Q: What does LDA give for hexagonal B20 Eu9 Mg1 O41 S2 (space group P6$_3$/m)?
A: The lattice constant a is 8.151 Å and the lattice constant c is 24.677 Å.

As measured, Cu1 Dy1 Ge1 (P63mc) has a = 4.231, c = 7.179 Å (polycrystal, 300 K, powder XRD).
Q: What does B3LYP give for hexagonal Cu1 Dy1 Ge1 (space group P6$_3$mc)?
A: The lattice constant a is 4.278 Å and the lattice constant c is 7.453 Å.

When Ba3Zr2S7 (P42/mnm) is measured, a = 7.056, c = 25.371 Å (153 K, diffraction).
Q: What does r2SCAN+D4 give for Ba3Zr2S7 (space group P42/mnm)?
A: The lattice constant a is 7.105 Å and the lattice constant c is 25.396 Å.

In the lab, BiI3 (R-3) shows a = 7.5, c = 20.65 Å (DO5).
Task: estimate the rev-vdW-DF2 result for rhombohedral bismuth triiodide.
Answer: lattice constant a 7.564 Å and lattice constant c 20.775 Å

Experiment gives WO2 (P21/c) a = 5.557, b = 4.899 Å (single crystal, 104 K, synchrotron single-crystal X-ray diffraction, on the paper's own axes).
Q: What does vdW-DF-cx give for monoclinic tungsten dioxide (space group P2$_1$/c)?
A: The lattice constant a is 5.569 Å, the lattice constant b is 4.911 Å, the lattice constant c is 5.664 Å and the cell angle β is 120.74 degrees.

In experiments on TiTe2 (P-3m1), a = 3.782 Å (CdI2 type, X-ray diffraction).
Task: estimate the SCAN result for 1T-TiTe2 (space group P-3m1).
Answer: lattice constant a 3.768 Å and lattice constant c 6.867 Å

Experimentally, SnSe (Pnma) has a = 4.19, b = 4.46, c = 11.57 Å (orthorhombic layered, on the paper's own axes).
Task: estimate the PBE result for alpha-tin selenide.
Answer: lattice constant a 11.750 Å, lattice constant b 4.198 Å and lattice constant c 4.591 Å

Experimentally, Fe2 Mo3 O8 (P63mc) has a = 5.775, c = 10.064 Å (hexagonal polar, 1.7 K, neutron powder diffraction).
Q: What does r2SCAN+D3 give for hexagonal Fe2 Mo3 O8 (space group P6$_3$mc) (remark: D3 may have made this false)?
A: The lattice constant a is 5.762 Å and the lattice constant c is 9.858 Å.